{"formula": "Ag2HgSe2", "sg": "P21/c", "xc": "hybrid DFT (HSE06)", "computed minimum direct energy gap [eV]": 0.88}
{"formula": "orthorhombic Nb₃CaO₆", "sg": "Immm, no. 71", "xc": "hybrid DFT (HSE06)", "computed minimum direct energy gap [eV]": 0.53, "computed band gap with SOC [eV]": 0.50, "theoretical density [g/cm³]": 5.70, "E_hull (compound itself excluded from the hull) [meV/atom]": 23}
{"formula": "Ca2Cu2HfS5", "sg": "C2/m", "xc": "PBE0", "computed minimum direct energy gap [eV]": 2.03, "computed band gap with SOC [eV]": 1.80, "theoretical density [g/cm³]": 4.64, "E_hull (compound itself excluded from the hull) [meV/atom]": 27}
{"formula": "tetragonal Ga₃Cu₃SiSe₈", "sg": "P4̄, no. 81", "xc": "hybrid DFT (HSE06)", "computed minimum direct energy gap [eV]": 1.99, "theoretical density [g/cm³]": 5.15, "E_hull (compound itself excluded from the hull) [meV/atom]": 10}
{"formula": "Na6CdCl8", "sg": "Fm-3m", "xc": "hybrid DFT (HSE06)", "computed minimum direct energy gap [eV]": 5.60}
{"formula": "monoclinic zirconium tungstate", "sg": "C2/c, no. 15", "measured": "ZrW2O8 (P213): band gap 4.0 eV; ZrW2O8 (P213): band gap 4.0 eV (powder)", "xc": "hybrid DFT (HSE06)", "computed minimum direct energy gap [eV]": 5.05, "computed band gap with SOC [eV]": 4.99}
{"formula": "monoclinic Zn₂TeS", "sg": "Cm, no. 8", "xc": "hybrid DFT (HSE06)", "computed minimum direct energy gap [eV]": 2.11}
{"formula": "Rb2AgRhBr6", "sg": "P-3m1", "xc": "hybrid DFT (HSE06)", "computed minimum direct energy gap [eV]": 2.29, "computed band gap with SOC [eV]": 2.18}
{"formula": "rhombohedral Zn₄SeS₃", "sg": "R3m, no. 160", "xc": "hybrid DFT (HSE06)", "computed minimum direct energy gap [eV]": 2.64, "computed band gap with SOC [eV]": 2.51, "theoretical density [g/cm³]": 4.37, "E_hull (compound itself excluded from the hull) [meV/atom]": 10}
{"formula": "orthorhombic V₂SrO₅", "sg": "Pmmn, no. 59", "xc": "hybrid DFT (HSE06)", "computed minimum direct energy gap [eV]": 3.33}
{"formula": "tetragonal InMg₂AgTe₄", "sg": "I4̄2m, no. 121", "xc": "r2SCAN+rVV10", "computed minimum direct energy gap [eV]": 1.65}
{"formula": "orthorhombic RbSF₅", "sg": "Pnma, no. 62", "xc": "hybrid DFT (HSE06)", "computed minimum direct energy gap [eV]": 6.50, "computed band gap with SOC [eV]": 6.50}
{"formula": "trigonal V₂TbK₂RbO₈", "sg": "P3̄m1, no. 164", "xc": "hybrid DFT (HSE06)", "remark": "4f levels left out", "computed minimum direct energy gap [eV]": 5.10, "computed band gap with SOC [eV]": 4.96}
{"formula": "Hf3Ni3Sb4", "sg": "I-43d", "xc": "hybrid DFT (HSE06)", "computed minimum direct energy gap [eV]": 1.01}
{"formula": "monoclinic CrMn₅O₈", "sg": "C2/m, no. 12", "xc": "hybrid DFT (HSE06)", "computed minimum direct energy gap [eV]": 2.48}
{"formula": "beta-NaFeO2-type zinc germanium nitride", "measured": "band gap 3.3 eV (approximate value)", "xc": "hybrid DFT (HSE06)", "computed minimum direct energy gap [eV]": 3.28, "theoretical density [g/cm³]": 6.06, "E_hull (compound itself excluded from the hull) [meV/atom]": -201}